Calculated properties

| formula | symmetry | system | method | remark | result | observed |
|---|---|---|---|---|---|---|
| CaZrSeO₆ | P312 | - | DFT (PBEsol) | - | V/N 13 Å³ per atom | - |
| Mg₃Sn₃Se₄Te₂ | C2/m | - | DFT (r2SCAN) | - | mean bond length between the Mg site and its 6 nearest neighbours 2.969 Å | - |
| C10H8I2N2Pt | C2/c | at 2 GPa | DFT (r2SCAN) | doubtful | electron effective mass m* 2.49 m_0 | - |
| BaSb₃ | P2₁/c | biaxial ε_∥ = -1.2%, (001) plane | DFT (r2SCAN) | - | theoretical minimum direct band gap 0.894 eV | - |
| Mn2Ni3AlS8 | R-3m | - | hybrid DFT (HSE06) | - | V/N 18 Å³ per atom | - |
| Ag₃Sn | P6₃/mmc | - | LDA (VWN) | - | DOS within ~0.2 eV of E_F 0.277 states/eV per atom | - |
| CaAgGa6 | P4/mmm | at 5 GPa | SevenNet-l3i5 (machine-learned potential) | - | V/N 19 Å³ per atom | - |
| Ne | Fm3̄m | - | HSE06+BSE | doubtful: the result may owe much to the strain of another method's geometry | E_b^exc of the direct-exciton ground state 3.925 eV; index of refraction at 589 nm (excitons included) 1.163 | Ne (Fm-3m): exciton binding 4.22 eV (by optical transmission, on a film) |
| Pb₄STe₃ | P4/mmm | -1% axial strain in the [001] direction | hybrid DFT (HSE06) | - | V/N 32 Å³ per atom | - |
| Mg₃La₃Pt₂Pd | P6̄2m | biaxial ε_∥ = -1%, (0001) plane | SCAN | - | DOS within ~0.2 eV of E_F 0.732 states/eV per atom | - |
| KNa₅As₂ | Immm | - | BEEF-vdW | - | heat of formation -0.4 eV per atom | - |
| Mg₄La₂AuAg | Amm2 | biaxial ε_∥ = +2.4%, (010) plane | GAM | - | theoretical band gap 0.0 eV | - |
| GeSiO₄ | I4₁md | biaxial ε_∥ = -1.5%, (001) plane | DFT (PBEsol) | - | total (electronic + ionic) dielectric constant 12 | - |
| FeTi₂S₄ | Fd3̄m | - | DFT (PBEsol) | not the ground state; doubtful | mean nearest-neighbor separation 2.264 Å | - |
| Nb10Pb7 | P-31m | -0.8% biaxial strain in the (0001) plane | DFT (r2SCAN) | - | V/N 21 Å³ per atom | - |
| AsCl₅ | P6₃/mmc | with the lattice vectors of SbCl₅ | DFT-LDA | - | electron effective mass m* 0.43 m_0 | - |